Calculated properties

GdPtHg in P-62m, #189
functional: DFT-r2SCAN
theoretical density: 13.96 g/cm^3
energy above the convex hull of competing phases: -43 meV per atom
cohesive energy per atom: 4.29 eV atom⁻¹
DOS at EF: 0.63 per eV per atom

Ba3Er4O9 in R32
functional: DFT-HSE06
remark: 4f levels left out
theoretical minimum vertical gap between the valence and conduction bands: 4.83 eV

BeCdSi2P4 in I-42m
functional: DFT-PBE
mean atomic volume: 19.0 Å^3/atom

Ba4Zr5O14 in Cmmm, #65
functional: DFT-r2SCAN
theoretical density: 6.03 g/cm^3
energy above the convex hull of competing phases: 33 meV per atom
cohesive energy per atom: 6.90 eV atom⁻¹

Ba3Sc4O9 in R-3m
functional: DFT-r2SCAN
theoretical minimum vertical gap between the valence and conduction bands: 4.21 eV

orthorhombic barium vanadium trisulfide in Cmc21, #36
functional: r2SCAN+rVV10
mean atomic volume: 22.4 Å^3/atom
measured: volume 21.73 Å³/atom (diffraction)

lead hafnium oxide in Pna21, #33
functional: DFT-PBE
theoretical energy band gap: 2.85 eV
measured: PbHfO3 (perovskite, Pbam): band gap 3.4 eV (optical measurement)

TiNi6Si in P4/mmm, #123
functional: DFT-r2SCAN
theoretical density: 8.16 g/cm^3
energy above the convex hull of competing phases: 25 meV per atom
cohesive energy per atom: 5.08 eV atom⁻¹
DOS at EF: 0.33 per eV per atom

Zr3FeB4 in Pmmm, #47
functional: DFT-PBE
magnetization M: 0.05 μ_B/atom

trirutile-type magnesium bismuthate
functional: HSE06 with spin-orbit coupling
theoretical energy band gap: 1.09 eV
measured: optical gap 1.61 eV (diffuse reflectance)

CuNiMn3O8 in R3m, element: Li
functional: derived from the filling of voids (a learned potential's choice of filling)
interstitial lithium storage capacity: 64 mAh/g

LiFeS2 in P1, #1
functional: DFT-r2SCAN
mean atomic volume: 19.9 Å^3/atom